DFT results

crystal; space group; case; functional; remark; result; expt.
Al5In2As5Sb2; Cm, monoclinic; Ga_In center (site 2 of 2), 1-in-6 replacement; PET-OMat-S+D3(BJ) (machine-learned potential); -; substitutional energy -0.27 eV; -
Nb4SiBi2; -; (100) surface slab, ≈10-Å-thick layer, indices in the ordered crystal's lattice basis; HSE06; -; computed energy gap 0.00 eV; -
Al5Ag; P-3m1, trigonal; -; PET-OMAD-S (machine-learned potential); without LO-TO splitting; highest phonon wavenumber at q = 0 (without LO–TO splitting) 318 1/cm; -
BaSi4O9; P-6c2, hexagonal; Se_O center (3-fold site), 1-in-18 replacement; r²SCAN; -; "a-axis lattice constant 6.619 Å; unit-cell parameter c 9.552 Å; ⟨d⟩ from the doped site to its 2 NNs 2.382 Å; volume change per atom 5.620 %"; -
TaTiMoPt; I4/mmm; -; PET-OMAD-S (machine-learned potential); -; "Voigt–Reuss–Hill shear modulus 74.32 GPa; VRH Young's modulus 199.2 GPa; highest Γ-point phonon frequency of the simulation cell 285.8 1/cm; Ti2MoPt–Ta2MoPt mixing energy (P4/mmm endmembers as reference) -15.47 meV/atom; isotropic Poisson ratio (VRH) 0.340; speed of sound (longitudinal, polycrystalline) 4.752 km/s"; -
nickel carbide; P6322, hexagonal; neutral C_i center, 24-atom supercell; HSE06; -; DOS near EF (about ±0.4 eV) 0.315 states/eV per atom; -
B19 WIr; Pmma; (001) surface, 4.8 Å film; LDA (VWN); -; DOS near EF (about ±0.2 eV) 0.956 states/eV per atom; -
NpOSe; P4/nmm, tetragonal; -; PBEsol; -; "a-axis lattice constant 3.817 Å; unit-cell parameter c 6.881 Å"; a = 3.873, c = 6.924 Å (100 K, diffraction)
Ru2PdNiSiGe3; Cm; -; PET-OMat-S (machine-learned potential); -; V/N 14.7 Å^3/atom; -
HgCd5S3Se3; P3m1, trigonal; neutral Va_S center (site 3 of 3), 36-site supercell, all Δμ = 0 relative to the elemental phases; TPSS; doubtful: it includes the strain energy of another functional's geometry; E_f 2.53 eV; -
ordered GeS0.5Se0.5; Pmc21, orthorhombic; 2D form, layer count 3; HSE06@PBE; doubtful; electron affinity (EA) 3.50 eV; -
CdAs2; I4122; Pt substituting for As, 1 in 16; r²SCAN; -; "a-axis lattice constant 8.044 Å; unit-cell parameter c 4.703 Å; ⟨d⟩ from the doped site to its 4 NNs 2.583 Å; volume change per atom -0.295 %"; -
tungsten monoboride; C2/c, monoclinic; Pb_W center, 1-in-14 replacement; MACE-MPA-0 (machine-learned potential); -; substitutional energy 5.69 eV; -
ordered CsTiTe1.5Se0.5; P1, triclinic; -; HSE06; -; computed energy gap 1.89 eV; -
Sn3Ni2RhSc3; -; (10-10) surface slab, ≈13-Å-thick layer, indices in the ordered crystal's lattice basis; r²SCAN; -; work function φ 3.80 eV; -
BaPtSi3; I4mm; Pd substituting for Pt, 1 in 5; HSE06; doubtful: it includes the strain energy of another functional's geometry; substitutional energy 0.66 eV; -